First-principles data

[HSE06+D3] HgSb4S8 (C2/c): theoretical min. direct gap = 1.77 eV
[vdW-DF2] B20 cobalt monosilicide: C33 = 266 GPa, C44 = 96.1 GPa, C66 = 96.1 GPa [measured: C44 115.9 GPa (single crystal, 300 K)]
[PBE0] double perovskite Ba2CoWO6: atomic volume = 13 Å^3/atom [measured: volume 13.33 Å³/atom (diffraction)]
[HSE] β-UO3 (P21): heat of formation = -3.2 eV atom⁻¹ [measured: formation enthalpy -1220 kJ/mol (β)]
[PBE+D3] thulium nickel borocarbide (I4/mmm): heat of formation = -0.5 eV atom⁻¹
[r²SCAN] calcium tungstate (I41/a): heat of formation = -2.9 eV atom⁻¹ [measured: formation enthalpy -381.5 kcal/mol (298 K, hydrogen reduction equilibrium)]
[r2SCAN+rVV10] NdScO3 (Pnma): C33 = 296 GPa, C44 = 91.4 GPa, C66 = 108 GPa
[PBE+D3] Cd4As2Br3 (Pa-3): unit-cell parameter a = 12.648 Å [measured: a = 12.625 Å (150 K, diffraction)]
[r2SCAN+D4] pyrochlore-type lanthanum zirconate: theoretical min. direct gap = 4.56 eV
[optB86b-vdW] C40 niobium disilicide: heat of formation = -0.5 eV atom⁻¹ [measured: formation enthalpy -161.1 kJ/mol, or -0.5566 eV/atom (powder, 298 K, direct synthesis calorimetry)]
[revPBE+D3] BaY2ZnO5 (Pnma): unit-cell parameter a = 12.327 Å, unit cell dimension b = 5.712 Å, cell length c = 7.075 Å [measured: a = 7.07, b = 12.337, c = 5.709 Å (orthorhombic green phase (BaY2CuO5 type), (Pbnm setting, x-ray powder Rietveld refinement, on the paper's own axes)]
[RPBE] barium manganese fluoride (Cmc21): C33 = 65.9 GPa, C44 = 10.9 GPa, C66 = 16.8 GPa
[PBE0] α-aluminum oxyhydroxide: unit-cell parameter a = 9.406 Å, unit cell dimension b = 2.839 Å, cell length c = 4.403 Å [measured: a = 9.425 Å (Pbnm b is Pnma a, on the paper's own axes)]
[BLYP] scheelite-type BaWO4 (I41/a) (remark: the highest of several in any direction): zone-center LO phonon frequency = 851 cm-1
[HSE06+D3] BaSm2ZnO5 (Pnma) (remark: 4f levels left out): theoretical min. direct gap = 4.59 eV
[r²SCAN] CuAu-I-type platinum manganese: atomic volume = 15 Å^3/atom [measured: volume 13.79 Å³/atom (diffraction)]
[r2SCAN+rVV10, corrected for spin-orbit coupling] half-Heusler zirconium nickel tin: theoretical min. direct gap = 1.02 eV [measured: smallest direct gap 1.0 eV (half-Heusler, single crystal, optical reflectivity with Kramers-Kronig analysis)]
[HSE] full-Heusler Co2TiSn: atomic volume = 14 Å^3/atom [measured: volume 13.96 Å³/atom (diffraction)]
[GGA-PBEsol] rutile nickel fluoride (P42/mnm) (remark: in its own antiferromagnetic order): magnetization M = 0.0 μ_B/atom
[HSE] w-indium nitride: unit-cell parameter a = 3.538 Å, cell length c = 5.702 Å [measured: a = 3.533, c = 5.693 Å (300 K)]
[r2SCAN+D4] Nowotny chimney-ladder Mn15Si26: Mn spin moment = 0.48 μ_B
[r2SCAN+rVV10] c-zirconium(IV) nitride: unit-cell parameter a = 6.756 Å [measured: a = 6.74 Å (cubic (c-Zr3N4))]
[SCAN] Ba6Al4(B6O13)(B6O14)(BO3)2 (P-1): atomic volume = 12 Å^3/atom [measured: volume 12.44 Å³/atom (290 K, diffraction)]
[LAK] cubic cesium lead chloride: bulk modulus B = 26 GPa [measured: bulk modulus 20.5 GPa (cubic perovskite, 323 K, adiabatic, from single-crystal constants, pulse ultrasonic elastic constants)]